DFT results

With r2SCAN meta-GGA, we obtain for Al1 Sb1 Te1 Zn1 (R3m, rhombohedral) ([11̄00] axis strained uniaxially by -1%) a lattice parameter a of 4.320 Å, a lattice parameter c of 21.32 Å, a mass per unit volume of 4.909 g cm⁻³, a mean nearest-neighbour (NN) spacing of 2.636 Å, a minimum distance from Sb to its nearest neighbors of 2.614 Å and a longest Sb–neighbour distance in the first coordination sphere of 2.652 Å.
With AM05, we obtain for As1 Ga1 In1 Sb1 (Pmc2₁, orthorhombic) a computed VBM–CBM gap of 0.00 eV.
Calculations on CuPb2As3 (Cc) (+3% biaxial strain in the (010) plane) with DFT-LDA yield a computed VBM–CBM gap of 0.00 eV.
With LDA+SOC, we obtain for LaRu2SiAs (I4mm) (+0.5% biaxial strain in the (001) plane) a DOS within ~0.2 eV of E_F of 0.456 states/eV per atom.
With r2SCAN meta-GGA, we obtain for As6 B7 N1 (R3, rhombohedral) a cell volume per atom of 12.3 Å^3/atom.
With DFT (PBEsol), we obtain for Ba1 Ca3 Ge8 (R32, rhombohedral) ([0001] axis strained uniaxially by -1.5%) (remark: without LO-TO splitting) a highest optical phonon frequency at Γ of 251 cm^-1.
With DFT-LDA, we obtain for Hg2 Pt1 Zn3 (P4/mmm, tetragonal) a DOS within ~0.2 eV of E_F of 0.313 states/eV per atom.
Calculations on Co1 Ni2 Pt5 (I4/mmm, tetragonal) with PET-OMat-S (machine-learned potential) yield a cell volume per atom of 14.0 Å^3/atom.
With PET-OMat-S (machine-learned potential), we obtain for Ag1 Ga1 Mg2 Te4 (I4̄2m, tetragonal) a B_0 of 37 GPa.
Experimentally, MnPt3 (Pm-3m) has a net moment of 1.01 μB/atom (give or take 0.08, on a bulk sample). Calculations on Cu3Au-type MnPt₃ (+0.8% equibiaxial strain in (110)) with PBEsol+SOC yield a total magnetic moment per atom of 1.04 μB/atom.
With PET-OMAD-S (machine-learned potential), we obtain for calcite lutetium borate an elastic constant C44 of 26.97 GPa, a Poisson's ratio from the Hill-averaged bulk and shear moduli of 0.370, a polycrystalline longitudinal sound velocity of 4.769 km/s, a shear sound speed (polycrystalline) of 2.167 km/s and a θ_D from the mean sound velocity of 321.4 K.
Calculations on Ag1 Cu2 O4 Sb1 (I4̄2m, tetragonal) with r2SCAN meta-GGA (remark: doubtful: it relaxed to a cell whose proportions differ from the given one's by over 8%) yield a wavenumber of the lowest-lying optical phonon at the Brillouin zone centre (negative if imaginary) of -86.24 cm^-1.
Calculations on Ag1 Bi1 Ca1 (P6₃mc, hexagonal) with r2SCAN meta-GGA yield a wavenumber of the lowest-lying optical phonon at the Brillouin zone centre (negative if imaginary) of 56.27 cm^-1.
Calculations on C5 Ge1 Si4 (I4̄, tetragonal) with DFT-LDA (remark: doubtful: it includes the strain energy of another functional's geometry) yield a formation energy per atom of -0.13 eV atom⁻¹.
With HISS, we obtain for Hg3 Y4 Zn1 (P4/mmm, tetragonal) (pressurized to 8 GPa) a wavenumber of the lowest-lying optical phonon at the Brillouin zone centre (negative if imaginary) of 52.67 cm^-1.
Calculations on Ge3 Se2 Te1 (P2₁/m, monoclinic) with DFT (PBEsol) (remark: doubtful: the cell's symmetry or starting geometry may have kept it from a lower structure) yield a cell volume per atom of 22.9 Å^3/atom.
When Mn3 Sn1 (P63/mmc) is measured, the ordered moment is 3 μB (for Mn, by neutron diffraction). Calculations on Mn3 Sn1 (P4mm, tetragonal) with WC yield a DOS within ~0.4 eV of E_F of 0.911 states/eV per atom and a highest spin moment of any atom of 2.646 Bohr magnetons.
With DFT (PBEsol), we obtain for Cu1 Pt2 Zr1 (I4/mmm, tetragonal) a computed VBM–CBM gap of 0.00 eV.
Calculations on Ga1 Nb2 (P6̄2m, hexagonal) with HSE06 hybrid DFT yield a cell volume per atom of 17.2 Å^3/atom.
With PET-OMAD-S (machine-learned potential), we obtain for ScIn4GaN6 (C2/m) a formation energy per atom of -0.23 eV atom⁻¹.
Calculations on Au1 C1 Cr1 Sc2 (P4/mmm, tetragonal) (pressurized to 4 GPa) with mBEEF yield a computed VBM–CBM gap of 0.00 eV.
With PBEsol+D3(BJ), we obtain for Ba1 O4 Sr1 (C2/m, monoclinic) (remark: doubtful: it includes the strain energy of another functional's geometry) a formation energy per atom of -2.11 eV atom⁻¹.
With HSE06 hybrid DFT, we obtain for As2 In7 Sb5 (R3m, rhombohedral) a cell volume per atom of 33.2 Å^3/atom.
With DFT-LDA, we obtain for PtCuAl (Imm2) a cell volume per atom of 13.1 Å^3/atom.
When RuO2 (P42/mnm) is measured, the formation enthalpy is -305 kJ/mol. With DFT-LDA, we obtain for modified-fluorite ruthenium(IV) oxide (remark: doubtful: it includes the strain energy of another functional's geometry) a formation energy per atom of -1.37 eV atom⁻¹.
Calculations on Ag1 N1 Ni3 (Pm3̄m, cubic) (-3% equibiaxial strain in (001)) with TM yield a DOS within ~0.2 eV of E_F of 0.919 states/eV per atom, a spin polarisation near the Fermi level of -16.60 %, a highest spin moment of any atom of 0.193 Bohr magnetons, a strain energy of 26.11 meV atom⁻¹ and a half-trace of the in-plane stress tensor (compression negative) of -13.52 GPa.
Calculations on Hf3 In1 Mn2 (Cmmm, orthorhombic) with r2SCAN meta-GGA (remark: doubtful: a missing or small moment may come from starting with too little spin, or none; without LO-TO splitting) yield a highest optical phonon frequency at Γ of 237 cm^-1.
Calculations on Al6 As1 Sb1 Te4 (C2/m, monoclinic) with HISS yield a computed VBM–CBM gap of 0.00 eV.
Calculations on RbLaSnBr6 (P312) (+2% biaxial strain in the (11-20) plane) with r2SCAN meta-GGA yield a computed VBM–CBM gap of 3.45 eV.
With DFT-LDA, we obtain for Ga1 Hf1 Rh6 (P4/mmm, tetragonal) a DOS within ~0.2 eV of E_F of 0.854 states/eV per atom.
With BEEF-vdW, we obtain for C3 Nb1 Ti1 W1 (P3m1, trigonal) (lattice fixed to that of NbWSiC₃) a DOS within ~0.2 eV of E_F of 0.451 states/eV per atom.
Calculations on Re1 Rh2 (Cmcm, orthorhombic) (-2% equibiaxial strain in (010)) with r2SCAN meta-GGA (remark: without LO-TO splitting) yield a highest optical phonon frequency at Γ of 286 cm^-1.